Computed values

DFT (r2SCAN) run on W2Se3S, 2D sheet, +1.2% biaxial strain in its plane finished: me* = 0.31 mₑ
PET-OMat-S (machine-learned potential) run on LaNi2Ge2 (#139) finished: cell volume per atom = 17.5 A^3/atom
DFT (LDA) run on copper(I) iodide, 2D sheet finished: electron affinity (EA) = 2.23 eV
EAM (force field) run on Ni2Cu3Al3 (#12), -1.5% biaxial strain in the (010) plane finished: cell volume per atom = 13.1 A^3/atom
SevenNet-0 (machine-learned potential) run on Zn5HgSe6 (P3m1) finished: ΔHf = -0.62 eV/atom
DFT-PBEsol run on β-MgPd3 (Pm-3m) (remark: without LO-TO splitting) finished: highest phonon wavenumber at q = 0 (without LO–TO splitting) = 268 cm-1
GFN1-xTB (tight binding) run on GeSi2 (#12) (remark: doubtful: the gap is so narrow that the bands may be crossed or inverted) finished: calculated bandgap = 0.12 eV
PET-MAD-S 1.6 (machine-learned potential) run on LaY (#187) finished: min. optical phonon freq. at Γ (imag. as negative) = 64.75 cm-1
DFT-PBE run on Ti3VO8 (#8), -1% biaxial strain in the (001) plane finished: lattice constant a = 10.31 angstrom, unit cell dimension b = 3.779 angstrom, c-axis lattice parameter = 7.646 angstrom, volumetric mass density = 3.873 g cm⁻³, mean nearest-neighbor separation = 1.927 angstrom, minimum first-shell distance around Ti = 1.920 angstrom
DFT (r2SCAN) run on rutile TiO2 (P42/mnm), +0.75% biaxial strain in the (001) plane finished: cell volume per atom = 10.5 A^3/atom; vs observed: unstrained TiO2 (P42/mnm): volume = 10.41 Å³/atom (diffraction)
DFT-PBEsol run on InAl2Sb3 (#119) (remark: without LO-TO splitting) finished: highest phonon wavenumber at q = 0 (without LO–TO splitting) = 322 cm-1
PBE+U run on CoNiZn8O10 (#8) finished: lattice constant a = 5.696 angstrom, unit cell dimension b = 3.277 angstrom, c-axis lattice parameter = 26.51 angstrom, angle between the a and c axes of the conventional cell = 90.70 °
DFT (r2SCAN) run on 15R-silicon carbide, -0.5% biaxial strain in the (0001) plane finished: lattice constant a = 3.063 angstrom, c-axis lattice parameter = 37.81 angstrom, volumetric mass density = 3.252 g cm⁻³, mean nearest-neighbor separation = 1.877 angstrom, minimum first-shell distance around C = 1.876 angstrom, maximum first-shell C–neighbour separation r_max = 1.893 angstrom; vs observed: unstrained SiC (15R, R3m): a = 3.07 Å (298 K), density = 3.21 g/cm³
DFT-PBE run on KCoNiIn9 (#187), -1.2% biaxial strain in the (10-10) plane finished: ΔE vs. the undeformed cell = 1.753 meV/atom, average in-plane stress (σxx + σyy)/2 (tensile > 0) = -0.967 GPa
SevenNet-l3i5 (machine-learned potential) run on MgZn4O5 (#8) finished: min. optical phonon freq. at Γ (imag. as negative) = 103.5 cm-1
hybrid DFT (HSE06) run on Sn4S7Se (#160) finished: calculated direct band gap = 1.738 eV
r2SCAN+D3(BJ) run on GaAlNSb (#25) finished: density of states within about 0.2 eV of the Fermi energy = 0.279 states/eV per atom, average band velocity magnitude at EF = 8.052 10⁵ m/s
DFT (r2SCAN) run on rock-salt cadmium sulfide (#225) finished: G_VRH = 37.15 GPa, aggregate Young's modulus Y (VRH) = 96.92 GPa, stiffness matrix element C11 = 134.7 GPa, stiffness matrix element C12 = 56.60 GPa, stiffness matrix element C44 = 35.94 GPa; vs observed: CdS (P63mc): Young's modulus = 42 GPa; CdS (hexagonal, P63mc): shear modulus = 15 GPa (polycrystal, 293 K)
GW (G0W0@PBE) run on In2AlAs3 (#156) finished: calculated direct band gap = 0.662 eV
SevenNet-0 (machine-learned potential) run on In2PAs (#115) finished: cell volume per atom = 27.7 A^3/atom
DFT (r2SCAN) run on Na14MnCoO9 (#143) finished: net magnetic moment μ = 0.32 μB/atom
MACE-MPA-0 (machine-learned potential) run on Mn2Pd3Ni3 (#115) finished: bulk elastic modulus = 157 GPa
DFT (r2SCAN) run on Ti3CrCN3 (#8) finished: minimum first-shell distance around Ti = 2.060 angstrom, maximum first-shell Ti–neighbour separation r_max = 2.171 angstrom
SevenNet-0 (machine-learned potential) run on PbCaTiSnO6 (#82) (remark: without LO-TO splitting) finished: highest phonon wavenumber at q = 0 (without LO–TO splitting) = 754 cm-1